DFT results

wurtzite InN (P6₃mc), under an applied pressure of 6 GPa
functional: HSE06 hybrid DFT
theoretical direct band gap: 0.891 eV
experimental value: InN (wurtzite, P63mc) at ambient pressure: band gap 0.69 eV (0 K)

BiKSn (P6₃mc)
functional: PET-OMAD-S (machine-learned potential)
remark: without LO-TO splitting
highest Γ-point phonon frequency: 146 1/cm

ZrMoN (P3m1)
functional: DFT (PBEsol)
electronic DOS in a window of about ±0.2 eV centered on the Fermi energy: 0.314 states/eV per atom
average electron speed at the Fermi level: 5.676 10⁵ m/s
arithmetic mean of the Voigt and Reuss shear moduli: 114.1 GPa
VRH-averaged elastic modulus E: 292.7 GPa
elastic stiffness constant C11: 415.8 GPa
elastic stiffness constant C12: 105.8 GPa

Ti2PtAl (P3m1), on the lattice of Ti2CuAl
functional: PBE+rVV10L
remark: doubtful
average electron speed at the Fermi level: 2.674 10⁵ m/s

YGaN2 (P3m1)
functional: DFT-LDA
remark: doubtful
directionally averaged hole effective mass (harmonic mean): 5.914 m0

zinc-blende ZnSe (F-43m)
functional: PBE0@PBE
theoretical direct band gap: 3.072 eV
experimental value: band gap 2.7 eV (zincblende, 298 K)

AlIrTi (I4mm)
functional: DFT (PBEsol)
electron-phonon resistivity at 300 K: 46 μΩ-cm

Li₃Sb (Fm-3m)
functional: DFT-LDA
directionally averaged hole effective mass (harmonic mean): 0.274 m0
arithmetic mean of the Voigt and Reuss shear moduli: 29.70 GPa
VRH-averaged elastic modulus E: 70.20 GPa
elastic stiffness constant C11: 52.88 GPa
elastic stiffness constant C12: 28.71 GPa

AgMo3 (Pm-3m)
functional: DFT-LDA
electronic DOS in a window of about ±0.2 eV centered on the Fermi energy: 0.598 states/eV per atom
average electron speed at the Fermi level: 6.423 10⁵ m/s
arithmetic mean of the Voigt and Reuss shear moduli: 103.9 GPa
VRH-averaged elastic modulus E: 274.6 GPa
elastic stiffness constant C11: 322.7 GPa
elastic stiffness constant C12: 224.2 GPa

defect chalcopyrite Ga₂HgS₄
functional: DFT-LDA
volume per atom: 22 Å³/atom
experimental value: volume 22.21 Å³/atom (diffraction)

K2S (Fm-3m)
functional: DFT (PBEsol)
softest optical mode frequency at q = 0 (negative if unstable): 126.7 1/cm
average κL at room temperature: 3.738 W/m·K
direction-averaged lattice contribution to the thermal conductivity at room temperature with every element isotopically pure: 3.764 W/m·K

cassiterite (O₂Sn), +1.5% (001) biaxial strain
functional: DFT (PBEsol)
volume per atom: 12 Å³/atom
experimental value: unstrained O2Sn (P42/mnm): volume 11.92 Å³/atom (diffraction)

C₂SiTi (P3m1)
functional: PET-MAD-S 1.6 (machine-learned potential)
softest optical mode frequency at q = 0 (negative if unstable): 235.7 1/cm

IrRu (P4/mmm), lattice parameters set to NbIr values
functional: DFT (PBEsol)
ρλ figure of merit for basal-plane transport: 3.952 10⁻¹⁶ Ω m²
ρ0 × λ (∥ c): 4.723 10⁻¹⁶ Ω m²
isotropic Poisson ratio (VRH): 0.161
longitudinal wave velocity of the polycrystalline aggregate: 4.991 km s⁻¹
vt (polycrystal): 3.174 km s⁻¹
Debye temperature ΘD from the average sound velocity: 416.1 K

HfNNb (P3m1)
functional: MACE-MPA-0 (machine-learned potential)
volume per atom: 14 Å³/atom

CHfW (P3m1)
functional: r2SCAN meta-GGA
elastic stiffness constant C13: 137.3 GPa
elastic stiffness constant C33: 493.5 GPa
elastic stiffness constant C44: 124.8 GPa
direction-averaged ωp: 1.501 eV
basal-plane Drude plasma energy ħω_p: 1.491 eV
intraband plasma energy for polarisation parallel to the c axis: 1.522 eV